GeHf5N8 [I-4] (-1.5% biaxial strain in the (001) plane) was studied in DFT-PBE, where its lattice constant a equals 7.455 Å, its c-axis length equals 7.468 Å, its density equals 8.618 g/cm3, its average nearest-neighbour interatomic distance equals 1.986 Å, its d$_{min}$(Hf–first shell) equals 2.032 Å and its longest Hf bond length in the first coordination shell equals 2.095 Å.
alpha-AlAsO$_{4}$ (+1% biaxial strain in the (0001) plane) was studied in DFT-PBE, where its atomic volume equals 15 A^3/atom. Experiment gives unstrained AlAsO4 (P3121) a volume of 13.61 Å³/atom (173 K, diffraction).
Within r²SCAN+rVV10, Ti$_{2}$VPtGe$_{4}$ [Pm, #6] (at 4 GPa) is found to have a density of states within about 0.2 eV of the Fermi energy of 0.504 states/eV per atom.
ScGa$_{3}$O$_{6}$ [Cm, #8] (+2% biaxial strain in the (001) plane) was studied in PET-OMat-S+D3(BJ) (machine-learned potential), where its atomic volume equals 12 A^3/atom.
ordered Cd$_{0.25}$Zn$_{0.75}$Te [P3m1, #156] (+1% uniaxial strain along [0001]) was studied in DFT-PBE, where its calculated electronic band gap equals 0.8 eV.
Within vdW-DF2, LaRu$_{3}$Pb$_{2}$ [P6/mmm, #191] is found to have a total magnetic moment per atom of 0.1 μ_B/atom.
Within optB88-vdW, GaAlO$_{3}$ [R3c, #161] (at 2.5 GPa) is found to have a calculated direct gap E$_{g}$,dir of 4.141 eV. Experimentally, GaAlO3 (alloy, R-3c) has a band gap of 6.45 eV (film, XPS energy-loss onset).
Within PBE0@PBE, ordered HfSn$_{0.5}$Ge$_{0.5}$O$_{4}$ [Cmmm, #65] (-0.75% biaxial strain in the (010) plane) is found to have a calculated electronic band gap of 4.7 eV.
Within hybrid DFT (HSE06), a 2D form of ZrTiSeS$_{3}$O$_{2}$ (+4% biaxial strain in its plane) (remark: doubtful) is found to have an electron affinity of 4.3 eV.
Within DFT-PBEsol, ordered SrZr$_{0.5}$Hf$_{0.5}$O$_{3}$ [Pmm2, #25] is found to have an E$_{form}$ of -3.4 eV/atom.
Within PBE+D3(BJ), ordered In$_{0.75}$Ga$_{0.25}$Te$_{0.5}$Se$_{0.5}$ [Cm, #8] is found to have a calculated electronic band gap of 0.2 eV.
Within DFT-PBE, La2MnAlO6 [P4/mmm] is found to have a Fermi-level density of states of 0.272 states/eV per atom, a DOS spin polarization near E$_{F}$ of -59.95 % and a maximum local spin moment of 2.708 μB.
ordered Ga$_{0.75}$Al$_{0.25}$As [Pmm2, #25] was studied in DFT-PBEsol, where its average electron effective mass equals 0.05 mₑ.
Within optB86b-vdW, antiperovskite Ca$_{3}$SnO [Pm$\bar{3}$m, #221] is found to have a shear modulus (VRH average) of 50.50 GPa, a VRH Young's modulus of 118.2 GPa, a single-crystal elastic constant C11 of 120.0 GPa, a single-crystal elastic constant C12 of 29.70 GPa and a single-crystal elastic constant C44 of 54.41 GPa.
Within revTPSS, Li$_{2}$MnV$_{3}$O$_{8}$ [R3m, #160] (-1.5% uniaxial strain along [0001], other dimensions held) is found to have a calculated electronic band gap of 0.4 eV.
CrSe2 [P63/mmc] was studied in r²SCAN+rVV10, where its lowest Γ-point phonon frequency excluding acoustic modes (imaginary reported as negative) equals 25.13 cm^-1.
Ba2GaSbS6 [Fm-3m] was studied in DFT (LDA), where its density equals 4.722 g/cm3, its average nearest-neighbour interatomic distance equals 2.607 Å, its lattice constant a equals 9.748 Å and its ⟨d⟩ from the Ga site to its 6 NNs equals 2.384 Å.
Within MACE-MPA-0 (machine-learned potential), MgSnO$_{3}$ [I4/mcm, #140] is found to have an atomic volume of 12 A^3/atom.
Within PBE+D3(BJ), BiSb$_{5}$Te$_{6}$ [P3m1, #156] (-0.5% uniaxial strain along [11-20]) is found to have a lattice constant a of 4.315 Å, a c-axis length of 23.46 Å, a density of 6.972 g/cm3, an average nearest-neighbour interatomic distance of 3.030 Å, a d$_{min}$(Te–first shell) of 3.007 Å and a longest Te bond length in the first coordination shell of 3.385 Å.
AgAl5S8 [F-43m] (at 9 GPa) was studied in DFT-PBE, where its lattice constant a equals 9.893 Å, its density equals 3.425 g/cm3, its average nearest-neighbour interatomic distance equals 2.302 Å, its d$_{min}$(Al–first shell) equals 2.284 Å, its longest Al bond length in the first coordination shell equals 2.456 Å and its (V − V$_{0}$)/V$_{0}$ equals -8.458 %. Experiment gives Ag0.5Al2.5S4 (alloy, spinel, Fd-3m) at ambient pressure a density of 3.26 g/cm³ (X-ray density).
Within DFT-PBEsol, ordered PtGe$_{0.5}$Si$_{0.5}$ [Pmn2$_{1}$, #31] (at 5 GPa) is found to have a longest Si bond length in the first coordination shell of 2.579 Å and a (V − V$_{0}$)/V$_{0}$ of -2.560 %.
Within WC, Sc$_{2}$GaN$_{3}$ [I4/mmm, #139] (remark: doubtful: it includes the strain energy of another functional's geometry) is found to have an E$_{form}$ of -1.6 eV/atom.
SnBiSbTe4 [R3m] was studied in rev-vdW-DF2, where its E$_{form}$ equals -0.2 eV/atom.
Within PET-OMAD-S (machine-learned potential), ordered K$_{1.5}$Na$_{0.5}$CrO$_{4}$ [P$\bar{3}$m1, #164] (at 3 GPa) is found to have a lowest Γ-point phonon frequency excluding acoustic modes (imaginary reported as negative) of 40.23 cm^-1.